First-principles data

Al4HfZrC5 (R3m) / r2SCAN / volume 11.9 Å³/atom
Ge2SnSiO8 (P1), -1.5% biaxial strain parallel to (001) / MACE-MPA-0 (machine-learned potential) / volume 17.6 Å³/atom
ordered Al0.75In0.25P (P-43m) / PBEsol / volume 21.6 Å³/atom
Fe4PtNi5 (P2/m), -1.5% biaxial strain in the (100) plane / EAM (force field) / volume 11.1 Å³/atom
zinc-blende SiGe (F-43m), -0.5% biaxial strain in the (001) plane / MACE-MPA-0 (machine-learned potential) / volume 21.6 Å³/atom
cubic perovskite SrZrO3, 5 GPa, initial space group Pm-3m / PBE / volume 14.0 Å³/atom; vs observed: SrZrO3 (Pnma) at ambient pressure: volume = 13.79 Å³/atom (diffraction)
ordered PtGe0.125Si0.875 (Pm), -1% axial strain in the [001] direction / PBEsol / volume 15.0 Å³/atom
Hf3Pt (P63/mmc), 10 GPa / r2SCAN / volume 18.4 Å³/atom